Computed values

[r²SCAN] hexagonal CdS, under uniaxial strain of +1% in the [112̄0] direction: cell volume per atom = 25.5 Å³ per atom; vs measured: unstrained CdS (P63mc): volume = 25.12 Å³/atom (diffraction)
[SevenNet-l3i5 (machine-learned potential)] CdAsP (space group I2₁2₁2₁, orthorhombic): cell volume per atom = 24.7 Å³ per atom
[r²SCAN+D3(BJ)] AlIn₃S₆ (space group Cm, monoclinic): cell volume per atom = 22.4 Å³ per atom
[r²SCAN+D3(BJ)-ATM] CuK₄CsO₂Se (space group P4/mmm, tetragonal), under uniaxial strain of +1.5% in the [001] direction: cell volume per atom = 28.8 Å³ per atom
[BEEF-vdW] Al₂NiHf₆ (space group P6̄2m, hexagonal): cell volume per atom = 19.6 Å³ per atom
[PET-OMat-S+D3(BJ) (machine-learned potential)] BeZnSeTe (space group Pmm2), +0.5% uniaxial strain along [001]: cell volume per atom = 22.2 Å³ per atom
[HSE] HgPb₂S₂Se (space group P3̄m1, trigonal): cell volume per atom = 25.4 Å³ per atom
[GGA-PBEsol] HgLaMg₂P₃ (space group P6₃/mmc, hexagonal), under uniaxial strain of +2.4% in the [112̄0] direction: cell volume per atom = 23.8 Å³ per atom
[r²SCAN] Ru₂La₂GeSi (space group P4mm, tetragonal), pressurized to 4 GPa: cell volume per atom = 20.8 Å³ per atom
[LDA] ZnSnTe₂ (space group P3m1, trigonal): cell volume per atom = 30.8 Å³ per atom
[r²SCAN+D3(BJ)-ATM] YScAl2N4 (space group P4mm): cell volume per atom = 11.0 Å³ per atom
[r²SCAN+D3(BJ)] Hf₂H₄SeS₃ (space group Cm, monoclinic): cell volume per atom = 19.6 Å³ per atom
[r²SCAN] ZnFe₆Ge (space group P4/mmm, tetragonal), ε_biax = -1.6% in the (001) plane: cell volume per atom = 11.9 Å³ per atom
[r²SCAN] wurtzite InN (space group P63mc): cell volume per atom = 15.6 Å³ per atom; vs measured: volume = 15.39 Å³/atom (diffraction)
[r²SCAN] SnGeO4 (space group Pmmm), +1.5% uniaxial strain along [100]: cell volume per atom = 10.8 Å³ per atom
[HSE] Ga₂PtRh₃ (space group P2/m, monoclinic), ε_biax = +3% in the (001) plane: cell volume per atom = 14.3 Å³ per atom